In the lab, MnCoP (Pnma) shows a saturation moment per atom of 1 μB (approximate). We ran DFT (LDA) on MnCoP [Pnma] and found that its magnetization M is 0.93 μB/atom.
In experiments on Fe0.8Ni0.2 (alloy), the saturation moment per atom is 2.22 μB. When Fe4Ni [I4/mmm] is calculated with DFT-PBEsol, the magnetization M is 2.25 μB/atom.
When La2NiS4 [I4/mmm] is calculated with HSE03, the magnetization M is 0.10 μB/atom.
We ran DFT-PBE on FeCoNi2 [Pmm2] and found that its magnetization M is 1.39 μB/atom.
When the CoFe (11-20) surface [R-3m] (8.9 Å slab) is calculated with DFT (LDA), the magnetization M is 2.10 μB/atom.
When VHfZrNbO8 [I-4] is calculated with PBE0+D3(BJ)-ATM, the magnetization M is 0.17 μB/atom.
When the CsCl-type MnRh (110) surface (16.9 Å slab) is calculated with PW91, the magnetization M is 2.07 μB/atom.
Experimentally, FePd3 (Pm-3m) has a saturation moment per atom of 1.147 μB (experimental moment per unit cell). When FePd3 [Pmmm] is calculated with DFT-PBE, the magnetization M is 1.01 μB/atom.
We ran DFT-r2SCAN on the (0001) surface of Fe3Ni2 [R-3m] (12.1 Å film) and found that its magnetization M is 2.03 μB/atom.
We ran DFT-PBEsol on the (311) surface of CoCu2 [Fm-3m] (8.2 Å film) and found that its magnetization M is 0.58 μB/atom.
When CoPdNi [P3m1] is calculated with DFT-PBEsol, the magnetization M is 0.91 μB/atom.
We ran DFT-r2SCAN on Co2Pd [P-3m1] and found that its magnetization M is 1.36 μB/atom.
When an atomically thin sheet of Fe2PBr [P4mm] (1 ML) is calculated with PBE+D3(BJ), the magnetization M is 1.25 μB/atom.
We ran DFT (LDA) on the hcp nickel (0001) surface [P63/mmc] (18.1 Å slab) and found that its magnetization M is 0.62 μB/atom.
We ran DFT-PBE on the Co2NiAl (100) surface [I4/mmm] (3.6 Å slab) and found that its magnetization M is 0.86 μB/atom.
We ran DFT-PBEsol on FeCo5 [P-6m2] and found that its magnetization M is 1.66 μB/atom.